DFT results

r2SCAN meta-GGA predicts that Sr2Pd3AgGa4 [P-4m2, no. 115] has an atomic volume of 20.4 Å³/atom.
r2SCAN meta-GGA gives ScZr2Zn2 [P4/mbm, no. 127] an atomic volume of 19.9 Å³/atom.
r2SCAN meta-GGA predicts that RhAuSn4 [P4/mmm, no. 123] has an atomic volume of 23.1 Å³/atom.
r2SCAN+rVV10 predicts that Ba6Te5S [C2/m, no. 12] has an atomic volume of 41.3 Å³/atom.
r2SCAN+rVV10 gives Sr2Au2Sb [C2/m] an atomic volume of 28.7 Å³/atom.
In experiments on BaZnF4 (Cmc21), the volume is 14.79 Å³/atom (10 K, diffraction). r2SCAN meta-GGA predicts that barium zinc fluoride [I4_1/a, no. 88] has an atomic volume of 16.6 Å³/atom.
r2SCAN meta-GGA predicts that YNi4In8 [I4/mmm, no. 139] has an atomic volume of 18.5 Å³/atom.
r2SCAN meta-GGA predicts that Na6RuF12 [P-1, no. 2] has an atomic volume of 13.6 Å³/atom.
r2SCAN+rVV10 predicts that BaYbPBr [R3m] has an atomic volume of 30.1 Å³/atom.
In the lab, Li7NbN4 (Pa-3) shows a volume of 9.89 Å³/atom (diffraction). r2SCAN meta-GGA gives Li7NbN4 [P4_2/nmc, no. 137] an atomic volume of 9.8 Å³/atom.
r2SCAN+rVV10 gives KPbRhCl6 [P-31c, no. 163] an atomic volume of 28.3 Å³/atom.
r2SCAN meta-GGA gives Ni20Zn3P6 [Fm-3m, no. 225] an atomic volume of 11.2 Å³/atom.
r2SCAN meta-GGA gives Zr6ON [R32] an atomic volume of 18.1 Å³/atom.
r2SCAN meta-GGA gives MgPt15Zn4 [P4/mmm] an atomic volume of 14.8 Å³/atom.
r2SCAN meta-GGA gives ZrPt6Cu [P4/mmm, no. 123] an atomic volume of 15.3 Å³/atom.
r2SCAN meta-GGA gives Y5Ag4Au [P4/mmm, no. 123] an atomic volume of 23.7 Å³/atom.
r2SCAN+U+rVV10 gives Tl3InCr2Cl9 [P-3m1, no. 164] an atomic volume of 25.5 Å³/atom.
r2SCAN meta-GGA predicts that Y2Ag3ZnAl4 [P-4m2] has an atomic volume of 19.5 Å³/atom.
r2SCAN meta-GGA gives Ca2Ag3GaGe4 [P-4m2, no. 115] an atomic volume of 20.4 Å³/atom.
r2SCAN meta-GGA predicts that SrCa2SnH2 [Cmcm, no. 63] has an atomic volume of 23.5 Å³/atom.
r2SCAN meta-GGA gives Hf5Mn4Pd [P4/mmm, no. 123] an atomic volume of 17.0 Å³/atom.
r2SCAN meta-GGA predicts that SrCuAu [P-6m2, no. 187] has an atomic volume of 23.8 Å³/atom.
r2SCAN meta-GGA predicts that tetragonal gadolinium disilicide has an atomic volume of 19.4 Å³/atom.
When C2H6N4S (P-1) is measured, the volume is 10.90 Å³/atom (100 K, diffraction). r2SCAN+rVV10 gives C2H6N4S [P-1, no. 2] an atomic volume of 10.4 Å³/atom.
r2SCAN meta-GGA gives Sc4IrPt5 [C2/m, no. 12] an atomic volume of 16.9 Å³/atom.
r2SCAN+rVV10 gives Fr2TlGaCl6 [Fm-3m, no. 225] an atomic volume of 31.1 Å³/atom.
r2SCAN meta-GGA predicts that Sr11Ca3 [Immm] has an atomic volume of 55.0 Å³/atom.
r2SCAN+U gives Ni2UO2(PO4)2 [C2/m, no. 12] an atomic volume of 12.5 Å³/atom.
r2SCAN+rVV10 predicts that CaIn2SnTe4 [P2/m, no. 10] has an atomic volume of 31.0 Å³/atom.
r2SCAN meta-GGA gives TiPd9In2 [P4/mmm, no. 123] an atomic volume of 15.6 Å³/atom.
r2SCAN meta-GGA predicts that HfTiPd4Al2 [P-6m2, no. 187] has an atomic volume of 16.3 Å³/atom.
r2SCAN meta-GGA gives Ca3Mg4Zn4 [Immm] an atomic volume of 23.6 Å³/atom.